First-principles data

PET-MAD-S 1.6+D3(BJ) (machine-learned potential) predicts that AsSbSeTe2 (R3m) has a softest optical mode frequency at q = 0 (negative if unstable) of 41.12 cm-1. DFT-PBE gives CuIn2 (I4/mmm) a formation energy of 0.1 eV atom⁻¹. SCAN gives Co3NiC2 (Pm) a DOS within ~0.2 eV of E_F of 0.558 states/eV per atom. DFT-PBE predicts that ScGaAlN3 (Imm2) (+2% biaxial strain in the (001) plane, other dimensions held) has an average distance from each atom to its closest neighbor of 2.108 Å, a shortest Ga nearest-neighbour distance of 2.090 Å and a first-shell Ga bond distance (max.) of 2.239 Å. GFN1-xTB (tight binding) gives In2Ga5As7 (R3m) (+1% biaxial strain in the (0001) plane) a strain energy of 1.599 meV/atom and an average in-plane normal stress (+ tensile, − compressive) of 1.041 GPa. DFT (r2SCAN) predicts that Nb3WO8 (Cmmm) (-1% biaxial strain in the (010) plane) has a first-shell Nb bond distance (max.) of 2.080 Å and an out-of-plane strain ε_⊥ for the (010) orientation of 0.359 %. MACE-MPA-0+D3(BJ) (machine-learned potential) predicts that Ag2TaNbO6 (R-3) has an elastic stiffness coefficient c44 of 63.58 GPa, a ν_VRH of 0.330, a speed of sound (longitudinal, polycrystalline) of 5.870 km/s, a polycrystalline transverse sound velocity of 2.954 km/s and a θ_D^el of 427.2 K. MACE-MPA-0 (machine-learned potential) predicts that YLuO3 (P3m1) (+1.6% uniaxial strain along [0001]) has a strain energy of 1.469 meV/atom and a uniaxial stress (+ tensile, − compressive) of 2.229 GPa. GW (G0W0 from PBE) gives CdI2-type SnSe2 a computed band-gap energy of 0.8 eV. In the lab, SnSe2 (P-3m1) shows a band gap of 1.0 eV (1T layered hexagonal (trigonal), optical absorption). DFT-PBE gives PbCdTe2 (R-3m) (+1% biaxial strain in the (0001) plane) (remark: doubtful) a DOS within ~0.2 eV of E_F of 0.091 states/eV per atom. DFT-PBEsol gives HfTaNbN3 (P21/m) (-0.8% uniaxial strain along [100]) a cell volume per atom of 11 A^3/atom. PET-OMat-S (machine-learned potential) gives CoPt2Ni (P3m1) a modulus of rigidity (Hill average) of 69.38 GPa, a modulus of elasticity (Hill average) of 187.8 GPa, an elastic stiffness coefficient c11 of 364.1 GPa, an elastic stiffness coefficient c12 of 161.2 GPa, an elastic stiffness coefficient c13 of 141.5 GPa and an elastic stiffness coefficient c33 of 317.1 GPa. DFT-PBE gives H4NiO2Cl2 (C2/m) a largest on-site spin moment of 1.547 Bohr magnetons. PBE0 gives InAlAsSb (R3m) (-2.4% biaxial strain in the (0001) plane) a computed band-gap energy of 1.2 eV. rigid-ion Morse (force field) predicts that TiSiO4 (Cmmm) (+1% biaxial strain in the (001) plane) has a cell volume per atom of 9 A^3/atom. MACE-MPA-0 (machine-learned potential) predicts that BaPtCd (P-6m2) has a K_0 of 46 GPa. PBE+D3(BJ) predicts that CdSn3Cu2O6 (P4mm) (-0.75% biaxial strain in the (001) plane) has a lattice parameter a of 3.856 Å, a unit-cell edge length c of 11.85 Å, a volumetric mass density of 6.520 g cm⁻³, an average distance from each atom to its closest neighbor of 2.099 Å, a shortest Sn nearest-neighbour distance of 2.215 Å and a first-shell Sn bond distance (max.) of 2.296 Å. DFT-PBEsol gives a two-dimensional crystal of WMoTe4 a DOS within ~0.2 eV of E_F of 0.178 states/eV per atom. DFT-PBEsol gives NbTi3O8 (C2/m) (-1.2% biaxial strain in the (001) plane) (remark: doubtful) a DOS within ~0.4 eV of E_F of 0.342 states/eV per atom. DFT-PBE predicts that Mg3CdSnSiO8 (R3m) (remark: doubtful: it includes the strain energy of another functional's geometry) has a formation energy of -2.1 eV atom⁻¹. r2SCAN+rVV10 gives NaMn2InTe4 (I-42m) a magnetic moment of 0.0 μ_B/atom. DFT-PBEsol predicts that Co9Cu5 (P3m1) (-0.8% biaxial strain in the (0001) plane) has a DOS within ~0.4 eV of E_F of 0.881 states/eV per atom, a spin polarization near E_F of -52.84 %, a largest on-site spin moment of 1.635 Bohr magnetons, a strain energy of 2.117 meV/atom and an average in-plane normal stress (+ tensile, − compressive) of -3.913 GPa. rigid-ion Morse (force field) gives TiSn3O8 (Immm) a softest optical mode frequency at q = 0 (negative if unstable) of 130.2 cm-1. PBE+D3(BJ) gives HfZrS4 (P-3m1) a hole conductivity effective mass (directional harmonic mean) of 0.640 m0. DFT-PBEsol predicts that Ca2CdNiO6 (P4/mmm) has a magnetic moment of 0.2 μ_B/atom. PET-OMAD-S+D3(BJ) (machine-learned potential) predicts that In2PAs (P-4m2) has a modulus of rigidity (Hill average) of 27.81 GPa, a modulus of elasticity (Hill average) of 72.90 GPa, an elastic stiffness coefficient c11 of 109.3 GPa, an elastic stiffness coefficient c12 of 31.75 GPa, an elastic stiffness coefficient c13 of 52.10 GPa and an elastic stiffness coefficient c33 of 86.90 GPa. GLLB-SC gives Ge5Si11 (Pm) (+0.5% biaxial strain in the (001) plane) an electron effective mass m* of 0.27 m0. DFT (LDA) predicts that alpha-GaPO4 (P3121) (at 4 GPa) (remark: without LO-TO splitting) has a highest-frequency Γ mode without LO–TO splitting of 1171 cm-1. DFT-PBEsol predicts that WMoCuAl5 (P4/mmm) (+1.6% biaxial strain in the (001) plane) (remark: doubtful) has a DOS within ~0.2 eV of E_F of 0.138 states/eV per atom. PET-OMat-S+D3(BJ) (machine-learned potential) gives CaMgAsI (Pmm2) (+2% biaxial strain in the (001) plane) a softest optical mode frequency at q = 0 (negative if unstable) of 39.03 cm-1. DFT-PBE predicts that In3Al (P4/mmm) has a formation energy of 0.1 eV atom⁻¹. DFT-PBEsol gives AgCrO2 (C2/m) (-3% biaxial strain in the (100) plane, other dimensions held) a largest on-site spin moment of 2.617 Bohr magnetons, a strain energy of 31.74 meV/atom and an average in-plane normal stress (+ tensile, − compressive) of -15.40 GPa.